DFT results

LuBiO3 (R3c), antimony substitutional on bismuth (SbBi), 12.5% Sb-doped; SCAN0; computed widest gap in the density of states around E_F 5.147 eV; computed occupied-unoccupied gap 5.147 eV
YBiO3 (C2/c); HISS; computed widest gap in the density of states around E_F 4.878 eV; computed occupied-unoccupied gap 4.878 eV; vs experimental value: YBiO3 (defective fluorite-type cubic, Fm-3m): smallest direct gap = 3.6 eV (film, spectroscopic ellipsometry and optical transmission)